First-principles data

| crystal | space group | case | method | result | experimental value |
|---|---|---|---|---|---|
| monoclinic GaZr$_{2}$C | No. 12 | - | LAK | mean density of states in a window of roughly ±0.4 eV centred on E$_{F}$ 0.327 states/eV per atom | - |
| monoclinic PbCl$_{2}$ | No. 11 | biaxially strained by +1% in the (100) plane | HSE06 | lowest q = 0 optical phonon frequency ν$_{opt}$ (minus sign if imaginary) 33.15 1/cm | - |
| orthorhombic Sc$_{4}$BSe$_{3}$ | No. 65 | - | r²SCAN | density ρ 4.633 g/cm^3; average nearest-neighbor distance 2.553 Å; cell length a 7.657 Å; unit-cell edge length b 10.73 Å; lattice parameter c 3.731 Å; mean distance d$_{avg}$ of the 6 nearest atoms from the B site 2.461 Å | - |
| wurtzite BeO | No. 186 | - | PET-MAD-S 1.6 (machine-learned potential) | volume per atom 7 A^3/atom | volume = 6.90 Å³/atom (diffraction) |
| monoclinic RuMnP$_{4}$ | No. 10 | - | r²SCAN | volume per atom 14 A^3/atom | - |
| rhombohedral ordered GaP$_{0.2}$As$_{0.2}$Sb$_{0.6}$ | No. 160 | uniaxial strain ∥ [11$\bar{2}$0]: +0.5% | PBEsol | lowest q = 0 optical phonon frequency ν$_{opt}$ (minus sign if imaginary) 34.58 1/cm | - |
| rhombohedral Hf$_{3}$S$_{2}$SeTe$_{3}$ | No. 146 | biaxially strained by -2% in the (0001) plane | mBEEF | theoretical E$_{gap}$ 0.0 eV | - |
| AgCuMgSnTe4 | I-4 | - | r2SCAN+D3(BJ)-ATM | volume per atom 31 A^3/atom | - |